DFT results

| compound | space group | case | method | remark | result | observed |
|---|---|---|---|---|---|---|
| ScGa3N4 | Pm-3m | - | LAK | - | V/N 10.2 Å³ per atom | - |
| beta-cristobalite silicon dioxide | Fd-3m, no. 227 | +1.2% axial strain in the [001] direction | PBEsol | doubtful | harmonic mean of the directional hole effective masses 1.397 mₑ | - |
| Al5InN6 | P31m, no. 157 | +1.5% equibiaxial strain in (0001) | PBE | - | min. optical phonon freq. at Γ (imag. as negative) 169.0 cm⁻¹ | - |
| Ti2AlC MAX phase | P63/mmc | at 9 GPa | PBE | - | lattice parameter along the a axis 3.010 Å; lattice parameter c 13.46 Å; crystallographic density D_x 4.238 g cm⁻³; mean NN distance 2.265 Å; min. Al–1NN distance 2.818 Å; maximum first-shell bond length around aluminum 3.010 Å | Ti2AlC (211 MAX phase, P63/mmc) at ambient pressure: density 4.1 g/cm³; Ti2AlC (P63/mmc) at ambient pressure: a = 3.04, c = 13.6 Å (powder, XRD) |
| AgCu2In | P-3m1, no. 164 | - | PET-OMat-S (machine-learned potential) | without LO-TO splitting | highest optical phonon frequency at Γ 194 cm⁻¹ | - |
| α-NaOH | Cmcm | - | PBEsol | - | computed minimum direct energy gap 2.956 eV | - |
| 3R-gallium(II) selenide | - | - | GW (G0W0@PBEsol) | - | computed electronic band gap 1.91 eV | band gap 2.01 eV (295 K, photoluminescence peak) |
| Ni2Al | P-3m1 | - | vdW-DF | - | DOS within ~0.2 eV of E_F 0.562 states/eV per atom | - |
| Cu3Zn2 | R-3m, no. 166 | +3% equibiaxial strain in (0001) | PBE | - | V/N 13.4 Å³ per atom | - |
| AlFe6SbZr4 | P-3m1, no. 164 | magnetic moments reversed on every other (0001) plane | PBEsol | - | computed electronic band gap 0.00 eV | - |
| BST 50/50 | Fm-3m, no. 225 | -1% axial strain in the [001] direction | CHGNet 0.3.0 (machine-learned potential) | - | strain energy E_s 0.809 meV atom⁻¹; uniaxial stress (tension positive) -2.066 GPa | - |
| Fe3O6Te | R3, no. 146 | - | MACE-MPA-0 (machine-learned potential) | - | bulk modulus K 86 GPa | - |
| Ag4GaMn2Pb | R-3m, no. 166 | - | PBEsol | - | computed electronic band gap 0.00 eV | - |
| STeZn2 | P-4m2, no. 115 | - | r2SCAN | - | m_e* 0.17 mₑ | - |
| rutile FeF2 | P42/mnm | +2.25% shear strain between [110] and [001] | r2SCAN+rVV10 | - | maximum local spin moment 3.408 μB | unstrained FeF2 (P42/mnm): ordered moment 4 μB (for Fe, 23 K) |
| CuO2Sn | P4mm, no. 99 | (001)-plane biaxial strain: -3.6%, cell clamped out of plane | LDA | - | DOS within ~0.2 eV of E_F 0.302 states/eV per atom; average Fermi velocity 4.322 10⁵ m/s | - |